trigonal Ga3Sb4BN8 (P3m1), on the lattice of Ga3Al4BN8
functional: r²SCAN
mean distance to the nearest neighbour: 1.842 Å
mean distance from the Sb site to its 4 nearest neighbours: 2.053 Å

9R-ZnS (R3m)
functional: MS2
hole mass (harmonic mean over directions): 0.430 m_e
expt.: ZnS (wurtzite, P63mc): hole mass 0.6 m_e

tetragonal Fe2PtGa3 (P4/mmm)
functional: r²SCAN
remark: doubtful: it relaxed to a cell whose proportions differ from the given one's by over 8%
density of states within about 0.2 eV of the Fermi level: 0.452 states/eV per atom
spin polarisation near the Fermi level: -24.95 %
largest spin moment on one atom: 2.347 μB

Hf2VCr2N5 (R3m)
functional: PBEsol
remark: doubtful: the cells may differ in a second way, such as a distortion that only some of them made, so their differences needn't come from the stated change
net magnetic moment: 0.13 μB per atom

tetragonal Al4SnSiS2 (I-4)
functional: mBEEF
mean electron effective mass: 0.36 electron masses

D023 MnPd3, -2% biaxial strain in the (100) plane
functional: PBEsol
net magnetic moment: 1.12 μB per atom

rhombohedral LuRhH6 (R-3m)
functional: PBEsol
volume: 7.6 Å³ per atom

cubic CeIr3B (Pm-3m), -0.8% biaxial strain in the (001) plane
functional: PBEsol
spin polarisation near the Fermi level: 35.45 %
largest spin moment on one atom: 0.153 μB
energy relative to the unstrained cell: 2.582 meV/atom
mean in-plane stress, positive in tension: -3.418 GPa

monoclinic C4H6N6O3 (C2/c)
functional: rVV10
volume: 9.5 Å³ per atom
expt.: volume 9.76 Å³/atom (100 K, diffraction)

hexagonal HfWN2 (P-6)
functional: rev-vdW-DF2
calculated band gap: 0.00 eV

hexagonal In2SbAs (P-6m2), at 3 GPa
functional: r2SCAN-L
density of states within about 0.4 eV of the Fermi level: 0.424 states/eV per atom

CdMnTe2 (Cm), +2% biaxial strain in the (001) plane, other dimensions held
functional: r²SCAN
hole mass (harmonic mean over directions): 0.368 m_e
largest spin moment on one atom: 4.414 μB
energy relative to the unstrained cell: 7.372 meV/atom
mean in-plane stress, positive in tension: 1.714 GPa

monoclinic Sr2AuSbO6 (C2/m), on the lattice of Sr2AuBiO6
functional: HSE06
calculated band gap: 3.31 eV

orthorhombic N3I (Cmc21), at 4 GPa
functional: SOGGA11-X
calculated band gap: 4.30 eV

Tl5AuO2Se (P4/mmm)
functional: r²SCAN
remark: doubtful: two programs disagree under PBEsol
formation energy: -0.35 eV per atom

rhombohedral HfSn3S7Se (R3m), -2.4% biaxial strain in the (0001) plane, other dimensions held
functional: HSE06
calculated band gap: 1.38 eV